Computed values

Calculations on hexagonal close-packed technetium with PET-OMAD-S (machine-learned potential) (remark: without LO-TO splitting) yield an ω_max(Γ) of 192 cm-1.

With GGA-PBEsol, we obtain for rock-salt baria (at a pressure of 1.5 GPa) (remark: doubtful; without LO-TO splitting) an ω_max(Γ) of 91 cm-1. Experiment gives BaO (Fm-3m) at ambient pressure a highest zone-centre phonon of 146 cm⁻¹ (infrared TO mode).

With GGA-PBEsol, we obtain for In2AlN3 (P3m1) (remark: without LO-TO splitting) an ω_max(Γ) of 733 cm-1.

With GGA-PBEsol, we obtain for B2NAs (P-4m2) (remark: without LO-TO splitting) an ω_max(Γ) of 836 cm-1.